Crystal	Symmetry	System	Theory	Remark	Result	lab value
Rb2HfSe3	Cmcm	-	r2SCAN+rVV10	has imaginary modes	most negative phonon frequency -20 cm⁻¹; max. phonon frequency 278 cm⁻¹; highest LO phonon frequency at Γ 278 cm⁻¹	-
half-Heusler VCoSn	-	electrons in the conduction band	r2SCAN + SOC	The undoped crystal's own electrons and holes change the coefficient by 10 μV/K or more up to 10¹⁸ per cm³ at 600 K and up to 10¹⁹ at 900 K, and the second set's often at heavier doping and lower temperature too. Those values hang on the gap, and on giving electrons and holes the same relaxation time	absolute Seebeck coefficient S(T = 900 K) at doping level N = 1e+18 cm⁻³ -61 uV/K; absolute Seebeck coefficient S(T = 900 K) at doping level N = 1e+19 cm⁻³ -356 uV/K; absolute Seebeck coefficient S(T = 900 K) at doping level N = 1e+20 cm⁻³ -370 uV/K; absolute Seebeck coefficient S(T = 900 K) at doping level N = 1e+21 cm⁻³ -204 uV/K	-
europium(II) tetraborate	Pmn2_1, #31	-	r2SCAN	-	specific heat at constant volume at 298 K 0.499 J/g·K	-
Sr2MgSb2	Cmc2_1, #36	at 300 kelvin	r2SCAN+rVV10	-	intragranular κ_lat along the a axis (grain size 100 nm) 1.9 W m-1 K-1; lattice contribution to the thermal conductivity along b within one grain of size 100 nm 1.0 W m-1 K-1; lattice thermal conductivity κ_L of an individual 100 nm crystallite along the c axis 1.6 W m-1 K-1	-
GaSe2	P1, #1	-	r2SCAN	signs depend on the cell's orientation	second-order non-linear optical coefficient d11 -110 pm/V; second-order non-linear optical coefficient d22 -104 pm/V; second-order non-linear optical coefficient d12 -84.7 pm/V; second-order non-linear optical coefficient d23 -75.0 pm/V; second-order non-linear optical coefficient d32 73.7 pm/V; second-order non-linear optical coefficient d14 60.8 pm/V	-
CaPdBN	P4/nmm, #129	-	r2SCAN + SOC	The undoped crystal's own electrons and holes change the coefficient by 10 μV/K or more up to 10²⁰ per cm³ at 300 K, up to 10²¹ at 600 K and up to 10²¹ at 900 K, and the second set's often at heavier doping and lower temperature too. Those values, of which some even have their sign reversed, hang on the overlap, and on giving electrons and holes the same relaxation time. r2SCAN can close a real gap. HSE06 gives these bands no gap	undoped electrical conductivity over relaxation time along the a axis at room temperature 82 ×10¹⁸ per Ω m s; undoped electrical conductivity over relaxation time along the a axis at 600 K 100 ×10¹⁸ per Ω m s; undoped electrical conductivity over relaxation time along the a axis at 900 K 130 ×10¹⁸ per Ω m s; relaxation-time-normalized electrical conductivity of the undoped crystal parallel to the c axis at room temperature 15 ×10¹⁸ per Ω m s; relaxation-time-normalized electrical conductivity of the undoped crystal parallel to the c axis at 600 K 18 ×10¹⁸ per Ω m s; relaxation-time-normalized electrical conductivity of the undoped crystal parallel to the c axis at 900 K 22 ×10¹⁸ per Ω m s	-
diindium tritelluride	Cc, #9	-	r2SCAN and r2SCAN+rVV10	-	optical dielectric constant 8.87; ε_ion 4.14; n 2.98; linear birefringence 0.096; below-bandgap Fresnel reflectance 0.247; electronic polarizability 31.2 Å³ per formula unit	-
Ge2TeS	P21/m	-	r2SCAN + SOC	The undoped crystal's own electrons and holes change the coefficient by 10 μV/K or more up to 10¹⁸ per cm³ at 600 K and up to 10¹⁹ at 900 K, and the second set's often at heavier doping and lower temperature too. Those values hang on the gap, and on giving electrons and holes the same relaxation time. r2SCAN usually makes a gap too narrow. HSE06 gives these bands a gap of 0.83 eV	relaxation-time-normalized conductivity at room temperature (undoped, third-highest principal value) 9e-06 ×10¹⁸ per Ω m s; relaxation-time-normalized conductivity at 600 K (undoped, third-highest principal value) 0.0080 ×10¹⁸ per Ω m s; relaxation-time-normalized conductivity at 900 K (undoped, third-highest principal value) 0.12 ×10¹⁸ per Ω m s	-
In2GeTe4	I-4	holes	HSE06 + SOC	-	absolute Seebeck coefficient S(T = 900 K) at doping level N = 1e+18 cm⁻³ 316 uV/K; absolute Seebeck coefficient S(T = 900 K) at doping level N = 1e+19 cm⁻³ 516 uV/K; absolute Seebeck coefficient S(T = 900 K) at doping level N = 1e+20 cm⁻³ 328 uV/K; absolute Seebeck coefficient S(T = 900 K) at doping level N = 1e+21 cm⁻³ 130 uV/K	-
Na4Ga3Ge3O12Cl sodalite	-	-	r2SCAN	-	root-mean-square displacement of Na along one axis at 298 K 0.129 angstrom; root-mean-square displacement of Ga along one axis at 298 K 0.092 angstrom; root-mean-square displacement of Ge along one axis at 298 K 0.088 angstrom; root-mean-square displacement of O along one axis at 298 K 0.115 angstrom; root-mean-square displacement of Cl along one axis at 298 K 0.146 angstrom	-
NaCu3F7	C2/c, #15	at 300 kelvin	r2SCAN	-	median v_g of heat-carrying phonons along the direction of lowest κ 1.4 km/s; median lifetime of phonons carrying heat along the worst-conducting direction 2.7 ps	-
HfNbO4	I4_1md, #109	-	r2SCAN	-	phonon free energy F_ph(50 K) 61 meV per atom; phonon free energy F_ph(100 K) 60 meV per atom; phonon free energy F_ph(200 K) 49 meV per atom; phonon free energy F_ph(298 K) 31 meV per atom; phonon free energy F_ph(600 K) -61 meV per atom; phonon free energy F_ph(1000 K) -239 meV per atom	-
Ba2Co(AsO4)2	P-1, #2	at 600 kelvin	r2SCAN+U	-	lattice contribution to the thermal conductivity parallel to a 1.4 W m-1 K-1; lattice thermal conductivity along the b axis 1.0 W m-1 K-1; LTC along the c-axis 1.0 W m-1 K-1	-
scacchite (manganese chloride)	-	-	r2SCAN+U+rVV10	-	root-mean-square displacement of Mn along one axis at 298 K 0.131 angstrom; root-mean-square displacement of Cl along one axis at 298 K 0.126 angstrom	-
Cs2Ag2ThSe4	C2/m, #12	-	r2SCAN+rVV10	-	Cs-projected mean phonon frequency 61 cm⁻¹; Ag-projected mean phonon frequency 78 cm⁻¹; Th-projected mean phonon frequency 95 cm⁻¹; Se-projected mean phonon frequency 130 cm⁻¹	-
BaCuAs	P-6m2, #187	-	r2SCAN+rVV10 and r2SCAN	signs depend on the cell's orientation	piezoelectric strain coefficient d22 -3.4 pC/N	-
LaWN3	R3c	-	r2SCAN + SOC	The undoped crystal's own electrons and holes change the coefficient by 10 μV/K or more up to 10¹⁸ per cm³ at 900 K, and the second set's often at heavier doping and lower temperature too. Those values hang on the gap, and on giving electrons and holes the same relaxation time. r2SCAN usually makes a gap too narrow. HSE06 gives these bands a gap of 1.91 eV	undoped electrical conductivity over relaxation time along the a axis at 900 K 0.0048 ×10¹⁸ per Ω m s; relaxation-time-normalized electrical conductivity of the undoped crystal parallel to the c axis at 900 K 0.0055 ×10¹⁸ per Ω m s	-
BaAgAuSe2	Cmme, #67	positive charge carriers (holes)	r2SCAN + SOC	The undoped crystal's own electrons and holes change the coefficient by 10 μV/K or more up to 10¹⁸ per cm³ at 900 K, and the second set's often at heavier doping and lower temperature too. Those values hang on the gap, and on giving electrons and holes the same relaxation time. r2SCAN usually makes a gap too narrow. HSE06 gives these bands a gap of 1.26 eV	(PF/τ)_max (300 K) 3.6 ×10¹⁰ W/(m K² s); (PF/τ)_max (600 K) 9.7 ×10¹⁰ W/(m K² s); (PF/τ)_max (900 K) 18 ×10¹⁰ W/(m K² s)	-
CsAc3F10	Fm-3m, #225	-	r2SCAN	-	distance between the nearest actinium and fluorine atoms 2.44 angstrom; distance between the nearest cesium and fluorine atoms 3.11 angstrom	-
Mg4NF5	C2/m, #12	at 300 kelvin	r2SCAN	-	phonon thermal conductivity 2.7 W m-1 K-1; κ_L (isotopically pure) 2.7 W m-1 K-1; lattice thermal conductivity κ_L for 100 nm grains 2.4 W m-1 K-1; lattice thermal diffusivity α_L 0.90 mm²/s; heat capacity at constant volume (C_v) 2.96 MJ/(m³ K); C_v-weighted anharmonic phonon linewidth as % of frequency 7.2	-
3R-tungsten diselenide	R3m, #160	-	r2SCAN+rVV10	-	ΔH_f -0.61 eV atom⁻¹	WSe2 (P63/mmc): formation enthalpy = -190 kJ/mol, or -0.64 eV per atom (at 298 K)
Cd2ZnSe2S	Cmc2_1, #36	electrons in the conduction band	r2SCAN + SOC	-	absolute Seebeck coefficient S(T = 900 K) at doping level N = 1e+18 cm⁻³ -384 uV/K; absolute Seebeck coefficient S(T = 900 K) at doping level N = 1e+19 cm⁻³ -198 uV/K; absolute Seebeck coefficient S(T = 900 K) at doping level N = 1e+20 cm⁻³ -68 uV/K	-
BaSrMn2O5	P4/mmm, #123	-	r2SCAN+U	without LO-TO splitting	highest optical phonon frequency at Γ 557 cm⁻¹	-
Zn2NCl	Pna2_1, #33	-	r2SCAN	-	distance between the nearest zinc and nitrogen atoms 1.85 angstrom; distance between the nearest zinc and chlorine atoms 2.42 angstrom	-